DFT results

| Crystal | Space group | System | measured | Method | Volume [A^3/atom] |
|---|---|---|---|---|---|
| sphalerite (ZnS) | - | - | volume 19.09 Å³/atom (diffraction) | Stillinger-Weber (force field) | 20 |
| Zr3STe5 | P3m1, trigonal | - | - | PBE+D3(BJ) | 27 |
| Li2TaSbO6 | R3 | at 6 GPa | - | vdW-DF-cx | 10 |
| FePtNi6 | P4/mmm, tetragonal | biaxially strained by -1.5% in the (001) plane | - | EAM (force field) | 11 |
| Ga3ScO6 | Cm, monoclinic | - | - | DFT (PBEsol) | 11 |
| Sr2TiSnO6 | P4/mmm, tetragonal | - | - | SevenNet-l3i5 (machine-learned potential) | 13 |
| La3Y3TaNbO14 | P1, triclinic | biaxially strained by -0.8% in the (001) plane | - | DFT (PBEsol) | 14 |
| Hf2SSe3 | P3m1, trigonal | - | - | MACE-MPA-0+D3(BJ) (machine-learned potential) | 23 |